First-principles data

Calculations on vanadium substituting for tungsten in monoclinic WMoSTe$_3$ (space group #8) (1 in 4) with HISS yield a calculated widest gap near the Fermi level of 0.211 eV and a calculated gap between filled and empty levels of 0.211 eV.
Calculations on tetragonal zircon BiVO4 (space group I41/amd) with HSE06 hybrid DFT yield a calculated widest gap near the Fermi level of 3.743 eV and a calculated gap between filled and empty levels of 3.743 eV.
With r²SCAN+D4, we obtain for orthorhombic RaSr$_3$S$_4$ (space group #65) a calculated widest gap near the Fermi level of 2.759 eV and a calculated gap between filled and empty levels of 2.759 eV.
Calculations on monoclinic Sr$_6$SeTe$_5$ (space group #12) with GGA-PBEsol yield a calculated widest gap near the Fermi level of 1.599 eV and a calculated gap between filled and empty levels of 1.599 eV.
With r2SCAN meta-GGA, we obtain for arsenic substituting for selenium (next to 2 Ag, 3 Ca and 1 Y) in monoclinic Ca$_2$YAgSe$_4$ (space group #10) (1 in 16) a calculated widest gap near the Fermi level of 0.554 eV and a calculated gap between filled and empty levels of 0.000 eV.
With HSE06 hybrid DFT, we obtain for a neutral Ga vacancy (site 2 of 4) in Ga4Al4N7P (space group Cm) (32-atom cell) (remark: doubtful: the moment doesn't fit the electron count, so bands are partly filled on this k-mesh) a calculated widest gap near the Fermi level of 0.739 eV, a calculated gap between filled and empty levels of 0.000 eV, a net spin moment of the cell of 2.333 μB and a largest spin moment on one atom of 0.541 μB.
Calculations on tellurium substituting for chlorine (site 4 of 4) in rhombohedral Li$_3$CuCl$_4$ (space group #160) (1 in 16) with r²SCAN+rVV10 yield a calculated widest gap near the Fermi level of 2.292 eV and a calculated gap between filled and empty levels of 0.000 eV.
With r2SCAN meta-GGA, we obtain for As substituting for Cu in CuMoO4-III (space group P-1) (1 in 4) (remark: not the ground state) a calculated widest gap near the Fermi level of 0.488 eV and a calculated gap between filled and empty levels of 0.000 eV.
With PBEsol0, we obtain for Pb substituting for Bi in CsBiO2 (space group C2/c) (1 in 8) (remark: doubtful) a calculated widest gap near the Fermi level of 2.000 eV.
Calculations on sulfur substituting for selenium in orthorhombic CsCuZnSe$_2$ (space group #67) (25% S) with optB88-vdW yield a calculated widest gap near the Fermi level of 1.862 eV and a calculated gap between filled and empty levels of 1.862 eV.
With evGW0@r²SCAN, we obtain for monoclinic MgZn$_5$SSe$_5$ (space group #8) a calculated widest gap near the Fermi level of 2.927 eV and a calculated gap between filled and empty levels of 2.927 eV.
Calculations on a neutral missing oxygen atom (site 1 of 4) in monoclinic ScAgV$_2$O$_7$ (space group #5) (33-atom cell) with AK13 yield a calculated widest gap near the Fermi level of 1.968 eV and a calculated gap between filled and empty levels of 1.968 eV.
With DFT-LDA, we obtain for monoclinic ZrSSe (space group #10) a calculated widest gap near the Fermi level of 0.334 eV and a calculated gap between filled and empty levels of 0.334 eV. In the lab, ZrSSe (P-3m1) shows a band gap of 1.46 eV (single crystal, n-type, approximate).
With r²SCAN+D3(BJ)-ATM, we obtain for arsenic substituting for tellurium (next to 2 Sb and 1 Sc) in triclinic ScSbSe$_2$Te (space group #1) (1 in 6) a calculated widest gap near the Fermi level of 0.713 eV and a calculated gap between filled and empty levels of 0.000 eV.
With GGA-PBEsol, we obtain for zinc substituting for cadmium (next to 3 S and 1 Te) in monoclinic Cd$_3$S$_2$Te (space group #8) (1 in 15) a calculated widest gap near the Fermi level of 0.481 eV and a calculated gap between filled and empty levels of 0.481 eV.
With GGA-PBEsol, we obtain for orthorhombic Al$_8$P$_6$AsSb (space group #38) a calculated widest gap near the Fermi level of 0.786 eV and a calculated gap between filled and empty levels of 0.786 eV.
With DD-RSH-CAM, we obtain for ruthenium substituting for magnesium in chalcopyrite magnesium silicon phosphide (1 in 10) a calculated widest gap near the Fermi level of 1.437 eV, a calculated gap between filled and empty levels of 1.437 eV, a net spin moment of the cell of 2 μB and a largest spin moment on one atom of 1.344 μB. Experiment gives undoped MgSiP2 (chalcopyrite, I-42d) a band gap of 2.34 eV (UV-vis-NIR transmittance).
Calculations on Se substituting for Br in KSrBr3 (space group R-3) (4.17% Se) with r2SCAN meta-GGA yield a calculated widest gap near the Fermi level of 3.300 eV and a calculated gap between filled and empty levels of 1.052 eV.
With optPBE-vdW, we obtain for MgZrNb2O8 (space group P2) a calculated widest gap near the Fermi level of 3.389 eV and a calculated gap between filled and empty levels of 3.389 eV.
With HSE06 hybrid DFT, we obtain for lead substituting for gold in monoclinic RbKAuP (space group #11) (1 in 8) (remark: doubtful) a calculated widest gap near the Fermi level of 0.570 eV.
Calculations on monoclinic Ge$_2$ZrF$_8$ (space group #12) with LC-ωPBE yield a calculated widest gap near the Fermi level of 11.07 eV and a calculated gap between filled and empty levels of 11.07 eV.
Calculations on monoclinic B$_2$PAs (space group #8) (under +1.2% of biaxial strain in the (10-10) plane ({211} on the underlying cubic axes)) with HSE06 hybrid DFT yield a calculated widest gap near the Fermi level of 1.597 eV and a calculated gap between filled and empty levels of 1.597 eV.
Calculations on Bi substituting for S (site 2 of 3) in monoclinic Ga2S3 (space group Cc) (1 in 18) with HSE06 hybrid DFT (remark: doubtful: a hybrid seldom loses a moment, so this one has probably kept a false state from its start) yield a calculated widest gap near the Fermi level of 1.250 eV, a calculated gap between filled and empty levels of 0.000 eV, a net spin moment of the cell of 0.000 μB and a largest spin moment on one atom of 0.000 μB. Experimentally, undoped Ga2S3 (monoclinic, Cc) has a band gap of 3.05 eV (single crystal, 300 K, thermoreflectance).
Calculations on lead substituting for bismuth in rhombohedral SrBi$_2$O$_4$ (space group #166) (1 in 8) with revPBE0 yield a calculated widest gap near the Fermi level of 1.790 eV, a calculated gap between filled and empty levels of 1.572 eV, a net spin moment of the cell of 1 μB and a largest spin moment on one atom of 0.160 μB.